crystal, space group, system, theory, remark, theoretical energy gap [eV], experiment
K4BeBi2, R-3m, -, HLE16, -, 1.63, -
LaBN2, R-3m, -1.5% biaxial strain in the (10-10) plane, M08-HX, -, 5.38, -
WRuCoPt, Pmmm, on the lattice of WRuCoNi, hybrid DFT (HSE06), -, 0.00, -
A15 Nb3Ir, -, +1% biaxial strain in the (001) plane, DFT (LDA), -, 0.00, "unstrained Nb3Ir (Pm-3n): band gap 0 eV (a metal, no gap)"
Al2P2SeS5, Cm, -, MN15, -, 3.46, -
Sr2CuPbTe4, P2/m, -, DFT (r2SCAN), -, 0.00, -
MgYGaO4, Imma, on the lattice of MgScGaO4, DFT (r2SCAN), -, 3.77, -
ReO3-type TiF3, -, -, r2SCAN+rVV10, -, 0.00, -
Ba3Hf2O7, I4/mmm, +0.75% biaxial strain in the (100) plane, B3PW91, -, 5.42, -
MgO, P63mc, -, DFT (PBEsol), -, 3.47, MgO (Fm-3m): band gap 7.8 eV
CsAgPo, P4/nmm, +3% biaxial strain in the (001) plane, CAM-B3LYP+SOC, -, 2.42, -
Ag2Te, P212121, -, hybrid DFT (HSE06), -, 0.49, "Ag2Te (P21/c): band gap 0.03 eV (p-type sample, from transport analysis assuming acoustic phonon scattering (r = 0))"
SnGeSi6, Pmm2, at 2 GPa, DFT (PBEsol), doubtful: the gap is so narrow that the bands may be crossed or inverted, 0.11, -
Cd2Pb2SSe3, P3m1, -, hybrid DFT (HSE06), -, 1.69, -
AlB3N3Sb, Cm, -, DFT (PBEsol), -, 0.00, -
ScZn2Al3, P6/mmm, -, hybrid DFT (HSE06), -, 0.00, -
HgPtCl6, C2/m, +1.5% uniaxial strain along [001], HSE06+D3, -, 2.57, -
HfO2, Pca21, -, vdW-DF3-opt2, -, 4.37, "HfO2 (monoclinic, P21/c): band gap 5.8 eV"
AgMg2GaO4, I-42m, +1.12% shear strain between [001] and [100], DD-PBE0, -, 3.35, -
Rb2BaThTe4, P2/m, -, hybrid DFT (HSE06), -, 2.02, -
Ca2Hf3O8, C2/m, +2.25% shear strain between [100] and [010], hybrid DFT (HSE06), -, 5.82, -
Ga4AlP2N2Sb, Imm2, -, r2SCAN+SOC, -, 0.00, -
CaTl2I4, C2/m, at 2 GPa, hybrid DFT (HSE06), -, 3.30, -
Zn3CdBi2P2N8, P1, -, r2SCAN+SOC, -, 1.34, -
ScAlPAs, R3m, -1% biaxial strain in the (11-20) plane, DFT (r2SCAN), -, 1.21, -
Te, P3121, at 0.5 GPa, hybrid DFT (HSE06), -, 0.78, Te (P3121) at ambient pressure: band gap 0.33 eV
TaAgZnIn, P4mm, on the lattice of ZrAgZnIn, hybrid DFT (HSE06), -, 0.00, -
Mg2SnZn2O5, R3m, -, hybrid DFT (HSE06), -, 0.00, -
In2Al4P5As, P3m1, on the lattice of Ga2Al4P5As, DD-RSH-CAM, -, 1.85, -
PtTeS, P3m1, -, HSE06+D3(BJ), -, 0.00, -
Na2InGaSe4, I-42m, -, hybrid DFT (HSE06), -, 1.75, -
Rh4CuAl5, P-6m2, -, hybrid DFT (HSE06), -, 0.00, -